{"compound": "CdMn2ZnTe4", "space_group": "Cm", "system": "+2% biaxial strain in the (001) plane", "method": "DFT-PBEsol", "volume [Å³ per atom]": 31.2}
{"compound": "cubic NbC", "method": "r2SCAN+rVV10", "volume [Å³ per atom]": 11.4, "expt.": "volume = 11.16 Å³/atom (diffraction)"}